At the GGA-PBEsol level, AlBGaP3 in No. 156 ((0001) in-plane biaxial strain of +1.5%) shows an energy relative to the unstrained cell of 4.772 meV/atom and a mean in-plane stress, positive in tension of 2.904 GPa.
According to r2SCAN meta-GGA, BaCd2LaSn2 in No. 164 (remark: doubtful: it relaxed to a cell whose proportions differ from the given one's by over 8%) has a resistivity at 300 K of 123.2 μΩ cm.
According to optB88-vdW, C2Ge5HfSi6 in No. 160 has a density of states within about 0.4 eV of the Fermi level of 0.132 states/eV per atom.
According to PET-OMat-S+D3(BJ) (machine-learned potential), Al2Be2N3P3Si2 in No. 1 has a shear modulus (Hill average) of 79.89 GPa, a Young's modulus (Hill average) of 201.5 GPa, a highest zone-centre vibration of the computed cell of 758.1 cm⁻¹, an energy of mixing from BeAlSiN3 and BeAlSiP3 in the Cc structure of 232.4 meV/atom, a Poisson's ratio (Hill average) of 0.261 and a longitudinal speed of sound in a polycrystal of 9.198 km/s.
According to HSE06 hybrid DFT, BeHPSr in No. 156 has a volume of 15.2 Å³ per atom.
At the DFT-LDA level, IrPtRh2 in No. 119 (remark: doubtful: it includes the strain energy of another functional's geometry) shows an energy of formation of 0.02 eV per atom.
According to HSE12s, CrMo3Ru2 in R-3m has a volume of 14.3 Å³ per atom.
At the r2SCAN meta-GGA level, BiBrCaS2 in No. 12 shows a mean distance from Ca to its 6 nearest neighbours of 2.847 Å.
At the BLYP level, Cu2YZn3 in No. 191 shows a density of states within about 0.2 eV of the Fermi level of 0.476 states/eV per atom.
At the r2SCAN meta-GGA level, Mo3Nb4Pt in No. 47 (+4.5% (001) biaxial strain, out-of-plane dimension fixed) (remark: without LO-TO splitting) shows a top optical phonon of 218 cm⁻¹.
At the r2SCAN meta-GGA level, Ag2I6KLa in No. 146 (remark: doubtful) shows a hole mass (harmonic mean over directions) of 1.063 m_e.
According to r2SCAN meta-GGA, Al2N4ScY in No. 160 ((10-10) in-plane biaxial strain of -0.8%) has a calculated smallest direct gap of 1.623 eV.
At the GGA-PBEsol level, Hg3Te5Zn2 in No. 119 shows a volume of 31.7 Å³ per atom.
At the HSE06 hybrid DFT level, AuCu2Mg in No. 123 shows a bulk modulus of 103 GPa.
According to GGA-PBEsol, AuCaSbSr in No. 216 (under uniaxial strain of +1.5% in the [100] direction, other dimensions fixed) has a calculated smallest direct gap of 0.427 eV.
According to SevenNet-0 (machine-learned potential), Li2NbBiO6 in R-3 (remark: without LO-TO splitting) has a top optical phonon of 695 cm⁻¹.
At the HSE06 hybrid DFT level, AuBaGaZn2 in No. 44 (remark: doubtful: it includes the strain energy of another functional's geometry) shows an energy of formation of -0.38 eV per atom.
According to r2SCAN meta-GGA, MoSi2Ta2Zr in No. 42 has an electron-phonon coupling constant λ of 0.357 and an electrons' mean free path at 300 K of 4.383 nm.
According to rVV10, AlCl6Sc in No. 5 (with the lattice vectors of YAlCl6) has a calculated smallest direct gap of 3.306 eV.
At the GW (G₀W₀@r2SCAN) level, ZnInGaTe3S in P1 shows a calculated band gap of 2.00 eV.
At the PBEsol+DMFT level, CaCoOS in Cmc21 shows a largest lasting moment of a d shell in the paramagnet of 2.782 μB and a largest instantaneous moment of a d shell of 2.826 μB.
According to rev-vdW-DF2, HfS3SnTe in No. 156 has a density of states within about 0.2 eV of the Fermi level of 0.233 states/eV per atom.
According to GGA-PBEsol, MgSe2Zn in No. 115 (+2.25% (001) biaxial strain, out-of-plane dimension fixed) has a calculated smallest direct gap of 1.555 eV.
According to DD-r2SCANH, AsBiCa2K2 in No. 99 ((001) in-plane biaxial strain of -0.75%) has a calculated smallest direct gap of 2.253 eV.
According to HSE06 hybrid DFT, Ti6IrBi in Pm-3 (+1.5% biaxial strain in the (001) plane, other dimensions held) has a calculated band gap of 0.00 eV.
At the HSE06+BSE level, AlCsF6Zn in No. 149 shows a binding energy of the lowest direct exciton of 2.369 eV, an energy of the lowest bright exciton of 6.301 eV and a refractive index at 589 nm with excitons of 1.458.
At the GGA-PBEsol level, zinc-blende GeSi in No. 216 ((111) in-plane biaxial strain of +2.4%) (remark: without LO-TO splitting) shows a top optical phonon of 400 cm⁻¹. Experiment gives Si0.5Ge0.5 (diamond-type random alloy, Fd-3m) a highest zone-centre phonon of 490 cm⁻¹ (film, 300 K, Raman scattering).
At the RS-DDH level, cotunnite hafnium oxide ((001) in-plane biaxial strain of -2.4%) shows a calculated band gap of 5.08 eV. Experiment gives unstrained HfO2 (monoclinic, P21/c) a band gap of 5.7 eV.
According to r2SCAN meta-GGA, MnP-type NiSi in Pnma has a density of states within about 0.4 eV of the Fermi level of 0.264 states/eV per atom.
According to r2SCAN meta-GGA, ZrPtGe in F-43m has a mean electron mass of 1.10 electron masses.
At the r2SCAN meta-GGA level, BeMg2Se3 in No. 9 shows a calculated smallest direct gap of 3.516 eV.
At the GGA-PBEsol level, CaCdAsH in P63mc (remark: doubtful) shows a mean electronic relative permittivity of 9.638 and a long-wavelength refractive index (mean over directions) of 3.104.